crystal; space group; case; theory; remark; volume [Å³ per atom]; experiment
MnCo3; Pmm2; -; PET-OMat-S (machine-learned potential); -; 11; -
GaP (gallium phosphide); R-3m; -; GGA-PBE; -; 21; GaP (F-43m): volume 20.24 Å³/atom (diffraction)
Ta; Im-3m; -; PET-MAD-S 1.6 (machine-learned potential); -; 18; volume 18.01 Å³/atom (diffraction)
SnGeSi2O8; Pm; superlattice period 1 + 1; rigid-ion Morse (force field); -; 9; -
zinc-blende Si0.5Ge0.5; -; superlattice period 1 + 1; PET-OMat-S (machine-learned potential); -; 22; -
NaLaTiSnO6; P4mm; superlattice period 1 + 1; SevenNet-l3i5 (machine-learned potential); -; 13; -
CsSnICl2; P4/mmm; -; PET-MAD-S 1.6 (machine-learned potential); -; 39; -
Hf2NbWO8; P1; 2 + 2 superlattice; MACE-MPA-0 (machine-learned potential); -; 12; -
Nb2TiCN2; Pm; -; PET-OMAD-S (machine-learned potential); -; 11; -
AgCuNiSn; Pm; -; PET-OMat-S (machine-learned potential); -; 16; -
ordered Na0.5Li0.5Se; P3m1; -; PET-OMAD-S (machine-learned potential); -; 22; -
MnCoRu2O6; R3; superlattice period 1 + 1; GGA-PBE; "not the ground state; doubtful"; 10; -
ordered TaAs0.5P0.5; Imm2; -; GGA-PBEsol; -; 16; -
LaScAg2O4; P2/m; superlattice period 1 + 1; SevenNet-0 (machine-learned potential); -; 17; -
ordered CdTe0.5Se0.5; P3m1; -; GGA-PBEsol; -; 31; -
HfSi2C3; P63mc; -; r²SCAN; -; 12; -